compound	symmetry	expt.	method	calculated band gap [eV]
cubic Sr3SnSeS3	Pm-3m, no. 221	-	HSE06 hybrid DFT	1.0
trigonal Ca2Sb2O7 (calcium pyroantimonate)	P3121, no. 152	Ca2Sb2O7 (orthorhombic, Imma): band gap = 4.5 eV (powder, UV-vis diffuse reflectance)	HSE06 hybrid DFT	3.6
tetragonal beryllium thorium nitride Be4ThN4	I422, no. 97	-	HSE06 hybrid DFT	2.3
hexagonal In8W7Se14S8	P-6, no. 174	-	HSE06 hybrid DFT	0.9